First-principles data

At the DFT (PBE) level, TaNbN$_2$ (space group P-6m2) ((0001) in-plane biaxial strain of -2.4%) shows a volume of 10.6 Å³/atom.
At the r2SCAN meta-GGA level, Ag$_2$PbO$_2$ (space group C2/c) ((001) in-plane biaxial strain of -4.5%) shows a volume of 16.9 Å³/atom. Measurements on unstrained Ag2PbO2 (C2/c) find a volume of 17.30 Å³/atom (diffraction).
At the DFT-LDA level, Cu$_3$Zn$_2$Al$_5$ (space group Cm) ([001] axis strained uniaxially by -1.2%) shows a volume of 14.0 Å³/atom.
According to PBE+D3(BJ), Ti$_2$S$_3$Se (space group P3m1) has an enthalpy of formation of -1.33 eV atom⁻¹.
According to WC, YInGa2N4 (space group Cm) has a conduction-band effective mass of 0.10 m_e.
According to DFT (PBEsol), MgNiZn (space group Imma) has an a of 4.913 angstrom, a lattice parameter b of 5.067 angstrom, a c lattice constant of 6.771 angstrom, a ρ of 5.848 g cm⁻³, a nearest-neighbor distance averaged over all atoms of 2.558 angstrom and a shortest Zn–X distance (X in the first shell) of 2.445 angstrom.
At the DFT (PBE) level, Nb$_4$Pt$_3$P$_8$ (space group P-4m2) shows an enthalpy of formation of -0.48 eV atom⁻¹.
At the SevenNet-0 (machine-learned potential) level, SnTiS$_2$Te$_2$ (space group Pm) (remark: doubtful: it includes the strain energy of another functional's geometry) shows an enthalpy of formation of -0.66 eV atom⁻¹.
According to DFT-LDA, rock-salt HfB (space group Fm-3m) has a ρ of 11.66 g cm⁻³, a nearest-neighbor distance averaged over all atoms of 2.380 angstrom, an a of 4.759 angstrom and a mean B-site bond distance (CN = 6) of 2.380 angstrom. Experimentally, it has a density of 12.8 g/cm³ (cubic) and a = 4.62 Å (NaCl type (B1), phase has wide homogeneity range, X-ray diffraction).
According to DFT-LDA, CuPt-ordered Ga$_2$PAs (space group R3m) has a calculated band-gap energy of 0.57 eV. Measurements on Ga2PAs (alloy, F-43m) find a band gap of 2.0 eV (300 K).
According to DFT (PBEsol), Pt5Al3 (space group Pbam) has a density of states within about 0.4 eV of the Fermi energy of 0.275 states/eV per atom.
At the PET-OMat-S (machine-learned potential) level, a sheet of PtAsF (+3% uniaxial strain in its plane, at right angles to a shortest lattice vector) (remark: without LO-TO splitting) shows a top zone-centre optical mode of 312 cm⁻¹.
According to PBE+U, Ag2Co3TaO8 (space group C2/m) has a largest atomic spin magnetic moment of 2.960 Bohr magnetons.
According to SevenNet-l3i5 (machine-learned potential), InBSb2 (space group P3m1) (at 6 GPa) has a volume of 21.6 Å³/atom.
At the MACE-MPA-0 (machine-learned potential) level, Zn4ZrP2As2 (space group P4/mmm) shows a lowest Γ-point phonon frequency excluding acoustic modes (imaginary reported as negative) of 27.33 cm⁻¹.
At the PBE+D3(BJ) level, Sb$_2$Te$_3$ (space group R-3m) (remark: without LO-TO splitting) shows a top zone-centre optical mode of 167 cm⁻¹. As measured, it has a highest zone-centre phonon of 165 cm⁻¹ (rhombohedral, Raman spectroscopy).
At the DFT (PBE) level, HfTaC$_2$ (space group P2/m) (P4/mmm-type ordering) shows a density of states within about 0.4 eV of the Fermi energy of 0.264 states/eV per atom and a ΔE relative to the Pm configuration of 15.24 meV/atom.
According to SevenNet-l3i5 (machine-learned potential), Co8Sb3As (space group P4mm) has a lowest Γ-point phonon frequency excluding acoustic modes (imaginary reported as negative) of -38.03 cm⁻¹.
At the DFT (PBE) level, Ca$_6$AuMg (space group C2/m) (cell parameters taken from Ca$_6$AuAl) shows a calculated band-gap energy of 0.00 eV.
At the LAK level, Sn$_2$HfGeN$_4$ (space group Cm) shows a calculated E$_g$ (direct) of 2.039 eV.
At the DFT (PBEsol) level, V2Se8I (space group I422) (-1.5% uniaxial strain along [110]) (remark: doubtful: the gap is so narrow that the bands may be crossed or inverted) shows a calculated E$_g$ (direct) of 0.077 eV.
According to DFT (PBEsol), PtNiGeSi (space group Pmn2$_1$) ([010] axis strained uniaxially by +3%) has an a of 3.440 angstrom, a lattice parameter b of 5.675 angstrom, a c lattice constant of 5.807 angstrom, a ρ of 10.38 g cm⁻³, a nearest-neighbor distance averaged over all atoms of 2.398 angstrom and a shortest Ni–X distance (X in the first shell) of 2.351 angstrom.
At the DFT (PBE) level, Ir$_4$GeSi$_3$ (space group Pm) shows a density of states within about 0.2 eV of the Fermi energy of 0.480 states/eV per atom.
At the EAM (force field) level, FePd$_6$Au (space group P4/mmm) ((110) in-plane biaxial strain of +0.5%) shows an energy relative to the unstrained structure of 0.567 meV/atom and an avg. in-plane stress (+ = tension) of 1.236 GPa.